Experiment gives InCuO2 (R-3m) a volume of 13.60 Å³/atom (diffraction). According to PET-OMAD-S (machine-learned potential), 2H delafossite InCuO₂ has an atomic volume of 14 Å3/atom.

In experiments on TiO2 (P42/mnm), the volume is 10.39 Å³/atom (diffraction). According to SevenNet-0 (machine-learned potential), rutile TiO₂ has an atomic volume of 11 Å3/atom.

According to PBE+U, Ta₄Mn₃O₁₂F₂ (No. 166) has an atomic volume of 13 Å3/atom.

According to PET-OMat-S (machine-learned potential), Ni₂Pt₂SiGe₃ (No. 6) has an atomic volume of 15 Å3/atom.

At the PET-OMat-S (machine-learned potential) level, GaAgCs₂Cl₆ (No. 123) (at 2 GPa) shows an atomic volume of 27 Å3/atom.

At the DFT-PBEsol level, Mo6RuNi (Pm-3) (-4.5% uniaxial strain along [001]) shows an atomic volume of 14 Å3/atom.

At the DFT-PBEsol level, TiHfBa₂Se₆ (No. 164) shows an atomic volume of 26 Å3/atom.

Experimentally, unstrained Li8GeO6 (P63cm) has a volume of 9.37 Å³/atom (diffraction). According to DFT (LDA), Li₈GeO₆ (No. 185) (+1.5% uniaxial strain along [1-100]) has an atomic volume of 9 Å3/atom.